First-principles data

We ran SevenNet-l3i5+D3(BJ) (machine-learned potential) on GaIn3Se3S [R3m, No. 160] (remark: without LO-TO splitting) and found that its highest optical phonon frequency at Γ is 269 cm-1.
When Co5RuWNb [Pmm2, No. 25] is calculated with MACE-MPA-0 (machine-learned potential) (remark: without LO-TO splitting), the highest optical phonon frequency at Γ is 240 cm-1.
When Au2Mg2AsSb [P3m1, No. 156] is calculated with MACE-MPA-0 (machine-learned potential) (remark: without LO-TO splitting), the highest optical phonon frequency at Γ is 178 cm-1.
We ran PBEsol on GaNaS2 [I-42d, No. 122] (remark: without LO-TO splitting) and found that its highest optical phonon frequency at Γ is 370 cm-1.
We ran r2SCAN on Hf3TiFe4 [P4/mmm] (remark: without LO-TO splitting) and found that its highest optical phonon frequency at Γ is 340 cm-1.
When Mg2GeO4 [I4/mmm, No. 139] is calculated with MACE-MPA-0 (machine-learned potential) (remark: without LO-TO splitting), the highest optical phonon frequency at Γ is 757 cm-1. In the lab, Mg2GeO4 (Fd-3m) shows a highest zone-centre phonon of 777 cm⁻¹ (powder, Raman).
We ran r2SCAN on B2 ZrCu (remark: without LO-TO splitting) and found that its highest optical phonon frequency at Γ is 155 cm-1.
We ran SevenNet-0 (machine-learned potential) on MgAg5 [C2/m] (remark: without LO-TO splitting) and found that its highest optical phonon frequency at Γ is 207 cm-1.
When MgAg2SiSeTe3 [Cm, No. 8] is calculated with r2SCAN (remark: without LO-TO splitting), the highest optical phonon frequency at Γ is 372 cm-1.
We ran rVV10 on C14H16Cu2N8S4 [P-1, No. 2] (at 1 GPa) (remark: without LO-TO splitting) and found that its highest optical phonon frequency at Γ is 3465 cm-1.
When Zn2Pt3Fe [P4/mmm, No. 123] is calculated with PBEsol (remark: without LO-TO splitting), the highest optical phonon frequency at Γ is 207 cm-1.
When MgZn3O [Pm-3m, No. 221] is calculated with HSE06 (remark: without LO-TO splitting), the highest optical phonon frequency at Γ is 254 cm-1.
When Mn2Hf7 [C2/m, No. 12] is calculated with PET-OMat-S (machine-learned potential) (remark: without LO-TO splitting), the highest optical phonon frequency at Γ is 220 cm-1.
When AgPd6Pt [P4/mmm, No. 123] is calculated with EAM (force field) (remark: without LO-TO splitting), the highest optical phonon frequency at Γ is 208 cm-1.
We ran PBEsol on Ga2Cu3Au3 [Pmmm, No. 47] (remark: without LO-TO splitting) and found that its highest optical phonon frequency at Γ is 184 cm-1.
We ran optB88-vdW on ReSSe [R3m] (remark: without LO-TO splitting) and found that its highest optical phonon frequency at Γ is 347 cm-1.
We ran EAM (force field) on Cu3Pt2Co2 [R3m, No. 160] (remark: without LO-TO splitting) and found that its highest optical phonon frequency at Γ is 282 cm-1.
We ran rev-vdW-DF2 on Al2SeS [P-3m1] (remark: without LO-TO splitting) and found that its highest optical phonon frequency at Γ is 467 cm-1.
When C18H4I4N4S4 [P-1, No. 2] is calculated with rVV10 (remark: without LO-TO splitting), the highest optical phonon frequency at Γ is 3105 cm-1.
We ran HSE06 on TiNi2Ga [P4/mmm] (remark: without LO-TO splitting) and found that its highest optical phonon frequency at Γ is 295 cm-1.
When SnHfSe4 [P-3m1, No. 164] (+2% biaxial strain in the (0001) plane, other dimensions held) is calculated with optB88-vdW (remark: without LO-TO splitting), the highest optical phonon frequency at Γ is 237 cm-1.
When ZrNiSi2 [Pmn21] is calculated with PBEsol (remark: without LO-TO splitting), the highest optical phonon frequency at Γ is 416 cm-1.
We ran PET-OMat-S (machine-learned potential) on WMoO5 [Amm2, No. 38] (remark: without LO-TO splitting) and found that its highest optical phonon frequency at Γ is 843 cm-1.
When C4H3N3 [Pc, No. 7] (at 6 GPa) is calculated with rVV10 (remark: without LO-TO splitting), the highest optical phonon frequency at Γ is 3230 cm-1.
When SnAl2N [P63/mmc, No. 194] is calculated with PBEsol (remark: without LO-TO splitting), the highest optical phonon frequency at Γ is 449 cm-1.
We ran PET-OMat-S (machine-learned potential) on AgZrMg [P4/nmm, No. 129] (remark: without LO-TO splitting) and found that its highest optical phonon frequency at Γ is 227 cm-1.
When Hf2RhHg3 [P4mm] is calculated with PET-MAD-S 1.6 (machine-learned potential) (remark: without LO-TO splitting), the highest optical phonon frequency at Γ is 172 cm-1.
We ran PET-MAD-S 1.6 (machine-learned potential) on W2Ba4SO7 [C2/m, No. 12] (remark: without LO-TO splitting) and found that its highest optical phonon frequency at Γ is 605 cm-1.
When α-Y2Si2O7 (+0.5% uniaxial strain along [001]) is calculated with PBEsol (remark: without LO-TO splitting), the highest optical phonon frequency at Γ is 1015 cm-1.
When MgCd3Hf4N8 [C2] is calculated with MACE-MPA-0 (machine-learned potential) (remark: without LO-TO splitting), the highest optical phonon frequency at Γ is 682 cm-1.
When Mn3SrO4 [P4/mmm, No. 123] is calculated with MACE-MPA-0 (machine-learned potential) (remark: without LO-TO splitting), the highest optical phonon frequency at Γ is 482 cm-1.
We ran PBEsol on Cs3Cl2Br [P-3m1, No. 164] (remark: without LO-TO splitting) and found that its highest optical phonon frequency at Γ is 135 cm-1.